Calculated properties

GeBi2SeTe3, 2D sheet
functional: WC
remark: doubtful
IP: 5.1 eV

In4TeSe2S [Cm]
functional: DFT (r2SCAN)
atomic volume: 29 A^3/atom

Li3Zn [Fm-3m]
functional: DFT (r2SCAN)
mean density of states in a window of roughly ±0.2 eV centred on EF: 0.418 states/eV per atom
mean Fermi velocity ⟨vF⟩: 8.085 10⁵ m/s

AuBr [I41/amd], at 4 GPa
functional: DFT-PBE
remark: doubtful
length of lattice vector c: 9.148 Å
average nearest-neighbor distance ⟨dNN⟩: 2.450 Å
d_min(Br–first shell): 2.450 Å
longest Br bond length in the first coordination shell: 2.450 Å
expt.: AuBr (I41/amd) at ambient pressure: a = 6.94, c = 9.252 Å (diffraction)